Lu3RhNi2 [P4/mmm] by WC => computed band gap Eg 0.00 eV
TiRhCuGa [F-43m], +2.4% biaxial strain in the (111) plane by r²SCAN+rVV10 => computed band gap Eg 0.00 eV
Ga₅N₂As₂Sb [R3m, No. 160], biaxial ε∥ = +1%, (0001) plane by HSE12s => computed band gap Eg 0.00 eV
Mg-Pt-Ni compound MgPt₂Ni [C2/m, No. 12] by hybrid DFT (HSE06) => computed band gap Eg 0.00 eV
Hf-Ru-Rh-Ga compound HfRuRhGa [F-43m, No. 216] by rev-vdW-DF2 => computed band gap Eg 0.00 eV
ordered Sn₀.₂₅Si₀.₇₅ [P-4m2, No. 115], uniaxial [100] strain of -1.5% by revM11 => computed band gap Eg 4.24 eV
Ca₂PtSe (calcium platinum selenide) [P4/mmm, No. 123], constrained to the Ba₂PtSe lattice by WC => computed band gap Eg 0.81 eV
Ba₃SrTaNbS₉ [P3m1, No. 156] by HSEsol => computed band gap Eg 1.20 eV
Nb₄TiN₅ (niobium titanium nitride) [Amm2, No. 38] by HISS => computed band gap Eg 0.00 eV
LuAlTa₂O₈ (lutetium aluminum tantalum oxide) [Imm2, No. 44] by hybrid DFT (HSE06) => computed band gap Eg 4.43 eV
Li₂SiS₃ [Cmc2₁, No. 36], P = 4 GPa by DSH => computed band gap Eg 5.03 eV
YLuB₂ (yttrium lutetium boride) [P-1, No. 2] by DFT (LDA) => computed band gap Eg 0.00 eV
SrMg₂PAs [P3m1, No. 156] by DD-r²SCANH => computed band gap Eg 2.27 eV
AuPS₂ [Cm, No. 8] by HSE12 => computed band gap Eg 1.20 eV
NbZn2 [P6/mmm] by AM05+SOC => computed band gap Eg 0.00 eV
B₄N₃As [P3m1, No. 156], biaxial ε∥ = +2.4%, (0001) plane by DFT (r2SCAN) => computed band gap Eg 0.00 eV
Nb₂CSi [P6₃/mmc, No. 194] by PBEsol+DMFT => computed band gap Eg 0.00 eV
cesium hexafluoroosmate(V) (CsOsF₆) [R-3, No. 148], uniaxial [1-100] strain of +3% by GAM => computed band gap Eg 1.67 eV
ZrPtSSe₃ [P3m1, No. 156], ε_biax = +2.25% in the (0001) plane, all other strains zero by rVV10 (remark: doubtful: the gap is so narrow that the bands may be crossed or inverted) => computed band gap Eg 0.11 eV
PbHfO3 [R3m], -1.5% biaxial strain in the (0001) plane by hybrid DFT (HSE06) => computed band gap Eg 4.15 eV [measured: unstrained PbHfO3 (perovskite, Pbam): band gap = 3.4 eV (optical measurement)]
Ti3RhPt2 [P4/mmm] by HISS+SOC => computed band gap Eg 0.00 eV
zinc-blende Si₀.₅Ge₀.₅, uniaxial [001] strain of +3.6% by WC => computed band gap Eg 0.26 eV [measured: Si0.5Ge0.5 (alloy, amorphous): optical gap = 1.43 eV (film, hydrogenated a-Si,Ge:H, about 50 at.% Ge, magnetron sputtered, Tauc plot)]
LaScGe2 [Amm2] by hybrid DFT (HSE06) => computed band gap Eg 0.00 eV
Pt2Pd3Li [P4/mmm] by hybrid DFT (HSE06) => computed band gap Eg 0.00 eV